Computed values

| Formula | Symmetry | System | experiment | Method | Remark | Result |
|---|---|---|---|---|---|---|
| In2GaAs3 | P3m1, no. 156 | - | - | PBEsol+D3(BJ) | doubtful: it includes the strain energy of another functional's geometry | energy of formation -0.1 eV/atom |
| lanthanum copper oxysulfide | P4/nmm, no. 129 | - | volume 17.00 Å³/atom (diffraction) | PET-MAD-S 1.6 (machine-learned potential) | - | volume 17 Å³/atom |
| HfTa2C3 | Immm, no. 71 | (001) biaxial strain, ε = +2.25% | - | SevenNet-l3i5 (machine-learned potential) | - | energy relative to the unstrained cell 19.23 meV/atom; mean in-plane stress, positive in tension 11.49 GPa |
| TiMoSi4 | F222 | +2% uniaxial strain along [100], other dimensions held | - | DFT (PBEsol) | - | density of states within about 0.2 eV of the Fermi level 0.392 states/eV per atom; energy relative to the unstrained cell 6.413 meV/atom; uniaxial stress, positive in tension 7.661 GPa |
| HgZn3S2Se2 | Cm | - | - | Stillinger-Weber (force field) | - | volume 23 Å³/atom |
| NbReS4 | - | 2D sheet, +2.4% in-plane biaxial strain | - | DFT (PBE) | - | mean distance to the nearest neighbour 2.426 Å; height between the outermost atoms 3.143 Å; shortest distance from Nb to its first shell of neighbours 2.472 Å; longest distance from Nb to its first shell of neighbours 2.483 Å |
| Sr2HfPbO6 | P4/mmm, no. 123 | at 6 GPa | - | DFT (PBEsol) | - | calculated smallest direct gap 2.515 eV |
| LiSbVO4 | P4322, no. 95 | - | - | DFT (r2SCAN) | - | largest spin moment on one atom 0.990 μB |
| WMoSe2S2 | P-6m2 | - | WMoSe2S2 (alloy, P63/mmc): optical gap 1.74 eV (nanostructure, UV-Vis absorbance) | DFT (r2SCAN) | - | calculated smallest direct gap 0.760 eV |
| TiSi2C3 | P63mc, no. 186 | - | - | SevenNet-0 (machine-learned potential) | - | volume 11 Å³/atom |
| ScNaSn | F-43m, no. 216 | - | - | DFT (PBE) | doubtful: the cell is unstable against strain in DFT | elastic constant C11 26.58 GPa; elastic constant C12 42.86 GPa; elastic constant C44 8.66 GPa |
| CaZn5 | F-43m | - | CaZn5 (ξ, P6/mmm): formation enthalpy -0.2386 eV/atom | PET-MAD-S 1.6 (machine-learned potential) | - | energy of formation -0.1 eV/atom |
| LiSc | P4mm, no. 99 | - | - | PET-OMat-S (machine-learned potential) | - | energy relative to the P4/nmm order with 17% unlike pairs 49.62 meV/atom |
| FePtPdNi | P2/m | +4.5% uniaxial strain along [100], other dimensions held | - | r²SCAN+rVV10 | - | net moment 1.2 μB/atom |
| cesium-I | - | - | - | revPBE | - | density of states within about 0.2 eV of the Fermi level 1.280 states/eV per atom; mean Fermi velocity 5.683 10⁵ m/s |
| Ge4S5Se3 | P1, no. 1 | at 4 GPa | - | DFT-LDA | doubtful | density of states within about 0.4 eV of the Fermi level 0.198 states/eV per atom |